First-principles data

Crystal & Space group & System & observed & Functional & Result \\
\hline
PtPdCo$_2$Ge$_4$ & Pm, No. 6 & - & - & DFT (PBE) & cell length a 5.471 Å; b lattice parameter 3.565 Å; lattice parameter c 6.165 Å; mass density 9.804 g/cc; ⟨d$_{NN}$⟩ 2.421 Å; ∠(a, c) of the conventional cell 90.05 degrees \\
MnTe & P6$_3$/mmc, No. 194 & +1.2% equibiaxial strain in (0001) & unstrained MnTe (hexagonal, P63/mmc): density = 6 g/cm³ (298 K) & DFT-LDA & cell length a 4.004 Å; lattice parameter c 5.060 Å; mass density 8.627 g/cc; ⟨d$_{NN}$⟩ 2.583 Å; shortest Mn nearest-neighbour distance 2.530 Å; first-shell Mn bond distance (max.) 2.635 Å \\
Bi-IV & - & - & Bi (Cmce): a = 4.53, c = 4.87 Å (film, 1 layer, 295 K, STM, on the paper's own axes); Bi (R-3m): density = 9747 kg/m³ & DFT (PBEsol) & cell length a 11.23 Å; b lattice parameter 6.613 Å; lattice parameter c 6.621 Å; mass density 11.29 g/cc; ⟨d$_{NN}$⟩ 3.306 Å; shortest Bi nearest-neighbour distance 3.250 Å \\
BiS2 & C2/m & -1% biaxial strain in the (001) plane & - & PBE+D3(BJ) & cell length a 15.64 Å; b lattice parameter 3.957 Å; lattice parameter c 11.21 Å; mass density 6.596 g/cc; ⟨d$_{NN}$⟩ 2.468 Å; shortest S nearest-neighbour distance 2.050 Å \\